First-principles data

## Ca-Hf-Au compound CaHfAu2 in P4/mmm
r2SCAN results
calculated band gap in the presence of spin-orbit coupling: 0.00 eV

## palladium molybdenum telluride (PdMo6Te6) in C2
HSE06 results
calculated band gap in the presence of spin-orbit coupling: 0.00 eV

## thallium indium chromium selenide (Tl3InCr2Se6) in C2/m
r2SCAN+rVV10 results
calculated band gap in the presence of spin-orbit coupling: 0.00 eV

## hafnium vanadium boride (Hf2VB2) in P4/mbm
r2SCAN results
calculated band gap in the presence of spin-orbit coupling: 0.00 eV

## Ag-Au-In compound Ag2Au8In3 in C2/m
r2SCAN results
calculated band gap in the presence of spin-orbit coupling: 0.00 eV

## Pd7Bi2SbAs2 in I4/mmm
r2SCAN results
calculated band gap in the presence of spin-orbit coupling: 0.00 eV

## Sr-Pd-Sn compound Sr3Pd2Sn3 in Cmcm
r2SCAN results
calculated band gap in the presence of spin-orbit coupling: 0.00 eV

## tantalum palladium selenide (Ta2PdSe6) in C2/m
HSE06 results
calculated band gap in the presence of spin-orbit coupling: 0.00 eV
experiment: band gap 0 eV (a metal, no gap)

## Sr2CuSn3 in Fmmm
r2SCAN results
calculated band gap in the presence of spin-orbit coupling: 0.00 eV

## ytterbium zinc antimonide (YbZn2Sb2) in P-3m1
r2SCAN+rVV10 results
calculated band gap in the presence of spin-orbit coupling: 0.00 eV

## Cu14AuAl in Amm2
r2SCAN results
calculated band gap in the presence of spin-orbit coupling: 0.00 eV

## GeNbTe4 in Cmc2_1
r2SCAN+rVV10 results
calculated band gap in the presence of spin-orbit coupling: 0.00 eV

## Hf-Zn-In compound Hf3Zn2In in P4/mmm
r2SCAN results
calculated band gap in the presence of spin-orbit coupling: 0.00 eV

## platinum boride (PtB) in I4/mmm
r2SCAN results
calculated band gap in the presence of spin-orbit coupling: 0.00 eV

## Y-Pd-Sn compound Y2PdSn2 in C2/m
r2SCAN results
calculated band gap in the presence of spin-orbit coupling: 0.00 eV

## cerium americium nitride (CeAm2N3) in Immm
r2SCAN results
calculated band gap in the presence of spin-orbit coupling: 0.00 eV

## Hf3SbS8 in R-3m
r2SCAN+rVV10 results
calculated band gap in the presence of spin-orbit coupling: 0.00 eV

## Ta2MoSe2S4 in P3m1
r2SCAN+rVV10 results
calculated band gap in the presence of spin-orbit coupling: 0.00 eV

## La2Ni3SnGe4 in P-4m2
r2SCAN results
calculated band gap in the presence of spin-orbit coupling: 0.00 eV

## barium gallium plutonium oxide (Ba3GaPu2O9) in P-3m1
r2SCAN results
calculated band gap in the presence of spin-orbit coupling: 0.00 eV

## Tm-Ag-Sn compound TmAgSn in P6_3mc
r2SCAN results
remark: 4f levels left out
calculated band gap in the presence of spin-orbit coupling: 0.00 eV

## scandium hafnium nitride (Sc2Hf2N3) in C2/m
r2SCAN results
calculated band gap in the presence of spin-orbit coupling: 0.00 eV

## Sm-Pt-Sn compound SmPtSn in Pnma
r2SCAN results
remark: 4f levels left out
calculated band gap in the presence of spin-orbit coupling: 0.00 eV

## La-Mg-Bi compound LaMg2Bi3 in Pmc2_1
r2SCAN+rVV10 results
calculated band gap in the presence of spin-orbit coupling: 0.00 eV